B1 Cu1 S2 (I-42d), under uniaxial strain of +0.5% in the [110] direction by DFT-r2SCAN => theoretical energy gap 1.93 eV; vs experiment: B1 Cu1 S2 (I-42d): optical gap 3.61 eV (at an unstated temperature, by diffuse reflectance, on a powder)
selenium (Se) (C2/m), pressure: 4 GPa by vdW-DF2 => softest optical mode frequency at q = 0 (negative if unstable) -113.8 cm⁻¹
MgCdSSe (P3m1), at 1 GPa by DFT-PBEsol (remark: without LO-TO splitting) => highest Γ-point phonon frequency 331 cm⁻¹
KSnFI2 (P21/m) by HSE06+D3(BJ) (remark: without LO-TO splitting) => highest Γ-point phonon frequency 409 cm⁻¹
Sn7Si (P-43m) by DFT-PBEsol => formation energy 0.05 eV atom⁻¹
As1 Cr1 S4 (C2/m) by rVV10 => formation energy -0.41 eV atom⁻¹
GaAl3N3As (P3m1) by N12 (remark: without LO-TO splitting) => highest Γ-point phonon frequency 722 cm⁻¹
As2 Bi1 Sc3 (P-3m1) by DFT-PBEsol => density of electronic states g(E) within roughly 0.2 eV on either side of the Fermi level 0.322 states/eV per atom, isotropic shear modulus μ (Hill approximation) 40.79 GPa, Hill-averaged Young's modulus 105.0 GPa, C11 129.1 GPa, C12 50.29 GPa, C13 65.64 GPa
C1 Li1 N1 S1 (R3m) by DFT-HSE06 => theoretical energy gap 5.57 eV
rocksalt magnesium selenide (Fm-3m) by DFT-PBEsol => mean atomic volume 20.2 Å³/atom
Ca1 Cu2 Ge1 Te4 (I-42m), biaxially strained by -2.4% in the (100) plane by GAM => strain energy 4.475 meV per atom, mean in-plane stress σ_∥ (positive = tensile) -0.847 GPa
nickel oxide (NiO) (R-3m), under uniaxial strain of -2% in the [1-100] direction by mBEEF => largest single-site spin moment (m_max) 1.568 μ_B, strain energy 3.533 meV per atom, uniaxial stress (tension positive) -4.681 GPa; vs experiment: unstrained NiO (rhombohedral, R-3m): ordered moment 2 μB (for Ni, neutron diffraction)
At3 K1 Na2 (P-3m1) by r2SCAN+SOC => theoretical direct band gap 2.410 eV
Si2Ge3C (Imm2), +1% biaxial strain in the (001) plane, other dimensions held by DFT-PBEsol => softest optical mode frequency at q = 0 (negative if unstable) 92.77 cm⁻¹
Ba3 Cl2 I1 P3 Sr3 (Cm) by DSH => theoretical energy gap 2.69 eV
Ru3Ga (I4/mmm), on the lattice of Mn3Ga by DFT-r2SCAN => mean nearest-neighbour distance 2.643 angstrom, ⟨d_NN⟩ (Ru site, 12-fold coordination) 2.661 angstrom
Y2AgAl7 (P-4m2) by r2SCAN+SOC => theoretical energy gap 0.00 eV
Mn1 Nb2 Ta1 (Immm) by HISS => density of electronic states g(E) within roughly 0.2 eV on either side of the Fermi level 0.408 states/eV per atom, average v_F 6.091 10⁵ m/s
Al1 As2 Ga2 In2 P3 (Cm) by DFT-PBEsol => mean atomic volume 23.1 Å³/atom
As2 Ba1 Pt1 (P2/m) by DFT-HSE06 => bulk modulus B_0 61 GPa
B2 Nb3 (P4/mbm) by AM05 => density of electronic states g(E) within roughly 0.2 eV on either side of the Fermi level 0.283 states/eV per atom
Ag1 Au1 Ti1 (I4mm) by DFT-r2SCAN => unit cell dimension a 3.415 angstrom, lattice constant c 8.684 angstrom, density 11.57 g/cc, mean nearest-neighbour distance 2.802 angstrom
Cd4ZnTe5 (R3m) by DFT-r2SCAN => theoretical direct band gap 1.143 eV; vs experiment: Cd4ZnTe5 (alloy, F-43m): band gap 1.57 eV (300 K, optical transmission cut-on)
Ba3 O6 Sc2 (I4/mmm) by DFT-PBEsol => mean atomic volume 16.3 Å³/atom